When MnZnBr₄ [P2/m] is calculated with rev-vdW-DF2, the net spin moment is 0.83 μB per atom. We ran DFT-PBE on Ni₂TlAl [P4/mmm] (remark: without LO-TO splitting) and found that its highest-frequency Γ mode without LO–TO splitting is 230 cm⁻¹. We ran DFT-PBE on Pd₃Co₃Sn₂ [R-3m] and found that its density is 10.09 g/cc, its average nearest-neighbor distance ⟨d_NN⟩ is 2.605 Å, its unit cell dimension a is 4.374 Å, its c-axis lattice parameter is 21.87 Å and its average distance from the Co site to its first coordination shell is 2.796 Å. We ran DFT-PBE on NdYV₈B₂ [P6/mmm] and found that its cell volume per atom is 15.4 A^3/atom. We ran rSCAN on ordered Ga₀.₆Al₀.₄As₀.₄Sb₀.₆ [R3m] (remark: doubtful: it includes the strain energy of another functional's geometry) and found that its ΔE_f is -0.35 eV/atom. When ordered Hf₀.₂₅Zr₀.₂₅Ti₀.₅N [Cm] is calculated with DFT-PBE, the electronic DOS in a window of about ±0.2 eV centered on the Fermi energy is 0.396 states/eV per atom. When CrFeB₈ [C2/m] is calculated with PET-OMat-S (machine-learned potential), the K_0 is 268 GPa. When YTaO₄ (yttrium tantalate) [P-4m2] (at 3 GPa) is calculated with DFT-PBE, the dilatation ΔV/V is -1.752 %. When high quartz (silicon dioxide) (+1% biaxial strain in the (0001) plane) is calculated with Tersoff (force field), the elastic strain energy is 0.927 meV atom⁻¹ and the average in-plane normal stress (+ tensile, − compressive) is 1.042 GPa. We ran DFT-r2SCAN on ordered Ga₀.₅Al₀.₅N [P3m1] and found that its m_h* (harmonic average over directions) is 0.695 m_e. We ran SevenNet-0 (machine-learned potential) on GaPN₂O [Cm] (+1.5% biaxial strain in the (001) plane) and found that its cell volume per atom is 12.6 A^3/atom. We ran DFT-HSE06 on Gd₂O₃ (gadolinium(III) oxide) [P-4m2] and found that its largest atomic spin magnetic moment is 6.841 Bohr magnetons. We ran DFT-r2SCAN on LaTi2BiO6 [R32] and found that its electronic DOS in a window of about ±0.2 eV centered on the Fermi energy is 0.401 states/eV per atom. We ran PET-MAD-S 1.6 (machine-learned potential) on ordered Cs₀.₅Rb₀.₅F [P4/mmm] and found that its cell volume per atom is 24.9 A^3/atom. When Ga5P2As3 [I-4m2] (+0.5% uniaxial strain along [100]) is calculated with PET-OMAD-S+D3(BJ) (machine-learned potential), the cell volume per atom is 21.0 A^3/atom. We ran DFT-PBE on BaPbZrNbO₆ [Pmm2] and found that its ΔE_f is -2.79 eV/atom. We ran PET-OMat-S (machine-learned potential) on HfTaPd₂Si₄ [Pm] (+2% biaxial strain in the (100) plane, other dimensions held) and found that its elastic strain energy is 10.86 meV atom⁻¹ and its average in-plane normal stress (+ tensile, − compressive) is 5.203 GPa. We ran DFT-PBEsol on RbO₄Cl [Cmcm] and found that its cell volume per atom is 19.8 A^3/atom. Measurements on RbO4Cl (Pnma) find a volume of 16.82 Å³/atom (diffraction). When GaAlBN₃ [P3m1] is calculated with PET-OMat-S (machine-learned potential), the K_0 is 213 GPa. When Y₂GeSiO₇ [Cm] (+3% uniaxial strain along [001], other dimensions held) is calculated with DFT-PBE, the m_e* is 0.50 m_e. When CoNiCuAl₃ [Cmcm] is calculated with DFT-r2SCAN, the cell volume per atom is 12.2 A^3/atom. When GeBr₄ (germanium(IV) bromide) [P-43m] (+1.5% biaxial strain in the (001) plane) is calculated with LAK, the calculated band gap E_g is 2.97 eV. When FeNiO₂ [P4/mmm] is calculated with DFT-PBE, the net spin moment is 1.50 μB per atom. We ran rigid-ion Morse (force field) on tetragonal strontium titanium oxide (-3% biaxial strain in the (001) plane, other dimensions held) (remark: doubtful) and found that its elastic strain energy is 28.79 meV atom⁻¹ and its average in-plane normal stress (+ tensile, − compressive) is -13.86 GPa. When cubic perovskite lead metastannate [Pm-3m] is calculated with GW (G0W0@PBE), the calculated band gap E_g is 2.57 eV. In experiments on PbSnO3 (Fd-3m), the band gap is 2.8 eV (powder, UV-vis diffuse reflectance). When Sc₄YInN₆ [Pm] is calculated with DFT-PBEsol, the transverse elastic wave velocity in the polycrystal is 4.995 km/s and the Debye temperature from elastic constants is 720.3 K. We ran r2SCAN+rVV10 on ordered Ge₀.₅Sn₀.₅Se₀.₅Te₀.₅ [P-6m2] and found that its calculated band gap E_g is 0.47 eV. We ran DFT-PBEsol on NaH₂OCl [Cmcm] and found that its calculated band gap E_g is 5.09 eV. We ran DFT-PBEsol on VTi2S2Se4 [C2/m] (on the lattice of VSn2S2Se4) and found that its electronic DOS in a window of about ±0.2 eV centered on the Fermi energy is 0.660 states/eV per atom, its spin polarization near E_F is 72.68 % and its largest atomic spin magnetic moment is 1.325 Bohr magnetons. When rock salt aluminum nitride is calculated with DFT-PBE (remark: without LO-TO splitting), the highest-frequency Γ mode without LO–TO splitting is 437 cm⁻¹. As measured, AlN (F-43m) has a highest zone-centre phonon of 646 cm⁻¹ (film, infrared spectroscopic ellipsometry). We ran DFT-PBE on hexagonal zinc(II) selenide and found that its cell volume per atom is 23.7 A^3/atom. Measurements on it find a volume of 22.39 Å³/atom (diffraction). We ran GFN1-xTB (tight binding) on Bi2Se3 [Pnma] (-1.6% biaxial strain in the (010) plane) and found that its cell volume per atom is 24.8 A^3/atom. Experiment gives unstrained Bi2Se3 (Pnma) a volume of 28.11 Å³/atom (diffraction).